Calculated properties

* tetragonal V$_6$CrRu (No. 123): r2SCAN density 7.372 g/cm³, avg. NN distance r$_{NN}$ 2.553 angstrom, unit-cell parameter a 4.175 angstrom, lattice parameter c 5.927 angstrom, average of the 8 shortest interatomic distances from the Cr site 2.546 angstrom
* orthorhombic KAsF$_4$ (No. 31): PBEsol calculated direct gap E$_g$,dir 4.832 eV
* rhombohedral CsCrTe$_2$ (No. 160), -1% biaxial strain parallel to (0001): HSE06 max. atomic spin moment m$_s$ 3.332 μ_B
* monoclinic Ba$_2$CaTaO$_6$ (No. 12), -0.5% biaxial strain parallel to (001): MACE-MPA-0 (machine-learned potential) E$_{strain}$ 0.391 meV atom⁻¹, average of the two in-plane principal stresses (tension taken as positive) -0.793 GPa
* monoclinic NbSn$_2$S$_6$ (No. 12): r2SCAN+D3(BJ) average of the 6 shortest interatomic distances from the Nb site 2.491 angstrom
* tetragonal Nb$_2$AuAl (No. 139): r2SCAN calculated band gap 0.00 eV
* rhombohedral Pb$_4$S$_3$ (No. 166): MVS mean density of states in a window of roughly ±0.2 eV centred on E$_F$ 0.306 states/eV per atom
* BaNa2GeSSe3 (P1): PBEsol (remark: doubtful: it relaxed to a cell whose proportions differ from the given one's by over 8%) calculated direct gap E$_g$,dir 1.535 eV
* orthorhombic TaWCo$_3$Ni$_3$ (No. 38): EAM (force field) polycrystalline shear modulus in the Voigt-Reuss-Hill approximation 41.10 GPa, polycrystalline Young's modulus (Hill) 113.7 GPa, ν (Hill average) 0.384, aggregate compressional wave velocity V$_P$ 4.212 km s⁻¹, shear sound speed (polycrystalline) 1.831 km s⁻¹, elastic Debye temperature θ$_D$ 267.8 K
* C16 Al$_2$Cu, +2.4% biaxial strain parallel to (100): r2SCAN+D3(BJ) volume 14.5 A^3/atom; vs expt.: unstrained Al2Cu (I4/mcm): volume 14.96 Å³/atom (diffraction)
* C10H6N2O4 (P-1): r2SCAN+D3(BJ) volume 10.0 A^3/atom; vs expt.: volume 10.78 Å³/atom (diffraction)
* rhombohedral Cd$_3$HgZn$_4$Se$_8$ (No. 160): Stillinger-Weber (force field) volume 25.1 A^3/atom
* tetragonal Ba$_2$RuFeO$_6$ (No. 123), P4/mmm atomic arrangement with 67% mixed pairs: HSE06 max. atomic spin moment m$_s$ 4.194 μ_B
* triclinic C$_{12}$H$_{14}$N$_4$O$_6$Zn (No. 2), P = 1 GPa: HSE06+D3(BJ) electron effective mass 1.62 m_e
* tetragonal Sc$_3$Rh$_2$Pt (No. 123), -2% biaxial strain parallel to (001): LDA (VWN) (remark: doubtful: the k-mesh, or the interpolation on it, may be too coarse) mean density of states in a window of roughly ±0.2 eV centred on E$_F$ 0.424 states/eV per atom
* tetragonal CdIr$_2$Ga$_2$ (No. 127), same cell size and shape as MgIr$_2$Ga$_2$: SCAN mean density of states in a window of roughly ±0.2 eV centred on E$_F$ 0.240 states/eV per atom